Simulation summary

Q: What does GGA-PBEsol give for K3NbO4 (space group Imm2)?
A: The calculated smallest direct gap is 2.926 eV.

Task: estimate the DD-r2SCANH result for LiNbO3-type MgTiO3 (space group R3c) (+2% biaxial strain in the (10-10) plane, other dimensions held).
Answer: calculated smallest direct gap 6.037 eV
Experimentally, unstrained MgTiO3 (geikielite, R-3) has a band gap of 3.7 eV.

Q: What does r²SCAN give for ordered Mg$_{0.4}$Cd$_{0.4}$Hg$_{0.2}$Te (space group Imm2, no. 44)?
A: The calculated smallest direct gap is 1.453 eV.

Q: What does LAK give for BaSrSi (barium strontium silicide) (space group Pnma, no. 62)?
A: The calculated smallest direct gap is 0.300 eV.

Q: What does revPBE0 give for ordered Sr$_3$Si$_{0.5}$Ge$_{0.5}$O (space group Imm2, no. 44) (at 2 GPa)?
A: The calculated smallest direct gap is 1.231 eV.

Task: estimate the HSE result for Li2TeF6 (space group P-31m).
Answer: calculated smallest direct gap 5.600 eV

Q: What does HISS give for α-SnS (+3% biaxial strain in the (001) plane)?
A: The calculated smallest direct gap is 2.115 eV, the strain energy is 5.345 meV atom⁻¹ and the average in-plane normal stress (+ tensile, − compressive) is 1.085 GPa.
In the lab, unstrained SnS (orthorhombic alpha, Pnma) shows a smallest direct gap of 1.5 eV.

Q: What does B3PW91 give for As1 B5 N3 P1 (space group Imm2, no. 44)?
A: The calculated smallest direct gap is 1.811 eV.

Q: What does HSE give for cubic Cs$_2$AgBiBr$_6$ (+1.5% biaxial strain in the (001) plane)?
A: The calculated smallest direct gap is 3.251 eV, the strain energy is 1.494 meV atom⁻¹ and the average in-plane normal stress (+ tensile, − compressive) is 0.427 GPa.
Experiment gives Cs2AgBiBr6 (Fm-3m) a smallest direct gap of 2.5 eV (film, optical absorption).

Q: What does DD-RSH-CAM give for ordered AlAs$_{0.8}$Sb$_{0.2}$ (space group I-4, no. 82) (+1.6% uniaxial strain along [001])?
A: The calculated smallest direct gap is 2.306 eV.

Task: estimate the GGA-PBEsol result for ordered CdSe$_{0.75}$Te$_{0.25}$ (space group Cm, no. 8).
Answer: calculated smallest direct gap 0.317 eV

Task: estimate the DD-PBE0 result for ordered Sc$_{0.25}$Al$_{0.75}$N (space group Amm2, no. 38) (at 8 GPa).
Answer: calculated smallest direct gap 4.683 eV

Task: estimate the DD-r2SCANH result for Ge3 O2 Se4 (space group P1, no. 1) (+1.2% biaxial strain in the (010) plane).
Answer: calculated smallest direct gap 2.698 eV

Q: What does SOGGA give for AgHg$_2$ScSe$_4$ (silver mercury scandium selenide) (space group I-42m, no. 121) (on the lattice of AgHg2AlSe4)?
A: The calculated smallest direct gap is 0.722 eV.

Q: What does HSE give for AgCd$_2$InS$_4$ (silver cadmium indium sulfide) (space group I-42m, no. 121)?
A: The calculated smallest direct gap is 1.760 eV.

Q: What does GLLB-SC give for Bi1 O3 Sb1 (space group Pna2$_1$, no. 33) (-3% uniaxial strain along [100])?
A: The calculated smallest direct gap is 4.279 eV.